Calculated properties

Formula	Symmetry	Case	Method	Remark	Result	experiment
AuNi₂Pd₉	P4/mmm	at a pressure of 6 GPa	PET-OMat-S (machine-learned potential)	-	average volume per atom 14.3 A^3/atom	-
Pt3Rh2Al	Cmmm	on the lattice of Pt3Cu2Al	r2SCAN	-	bulk modulus B 312 GPa	-
GaScB₂O₆	R3̄	-	SevenNet-0 (machine-learned potential)	-	elastic modulus C44 67.83 GPa; ν (Hill average) 0.288; speed of sound (longitudinal, polycrystalline) 8.168 km/s; speed of sound (shear waves, polycrystal) 4.460 km/s; Debye temperature from elastic constants 697.3 K	-
HgCu₂SiSSe₃	Cm	-	PBEsol+U	-	average volume per atom 21.3 A^3/atom	-
tetragonal CHN	I4mm	-	PET-OMAD-S+D3(BJ) (machine-learned potential)	-	average volume per atom 12.3 A^3/atom	-
SnLuO	P4/nmm	-	r2SCAN	-	formation energy per atom -2.31 eV per atom	-
GeSi₅	P3̄m1	-1% uniaxial deformation along [0001]	LDA	-	computed minimum vertical band gap 0.914 eV	-
ordered Cd₀.₆Zn₀.₄Se₀.₆Te₀.₄	R3m	at a pressure of 1 GPa	PBEsol	-	computed band gap 0.00 eV	-
C₂₅H₂₃NO	C2	-	rVV10	-	lattice parameter a 17.80 angstrom; unit-cell edge length b 6.953 angstrom; lattice constant c 17.23 angstrom; density 1.285 g/cm3; average nearest-neighbor distance 1.147 angstrom; β angle of the conventional unit cell 121.0 degrees	a = 18.188, b = 7.049, c = 17.257 Å (single crystal, single-crystal X-ray diffraction with a low-temperature system, on the paper's own axes)
stannite-type InMn₂CuSe₄	-	-1% uniaxial deformation along [110]	r2SCAN	-	average electron effective mass 0.23 m₀	-
InYb₃C	Pm3̄m	-	SCAN	4f levels left out	computed band gap 0.00 eV	-
ordered PbS₀.₅Se₀.₂₅Te₀.₂₅	R3̄m	R3̄m ordered phase, 20% dissimilar pairs	PBEsol	-	formation energy per atom -0.49 eV per atom	-
ordered Ta₁.₅Nb₀.₅WAg	Pmm2	-	HSE06	-	computed band gap 0.00 eV	-
C₃H₅AuFN	P2₁/m	-	PBEsol+D3	doubtful: it includes the strain energy of another functional's geometry	formation energy per atom -0.16 eV per atom	-
CoRu2Cu	P4/mmm	-	PBEsol	-	formation energy per atom 0.26 eV per atom	-
MgRaPH	P3m1	-	r2SCAN	-	elastic modulus C13 23.13 GPa; elastic modulus C33 51.43 GPa; elastic modulus C44 33.43 GPa; ν (Hill average) 0.233; speed of sound (longitudinal, polycrystalline) 3.960 km/s; speed of sound (shear waves, polycrystal) 2.335 km/s	-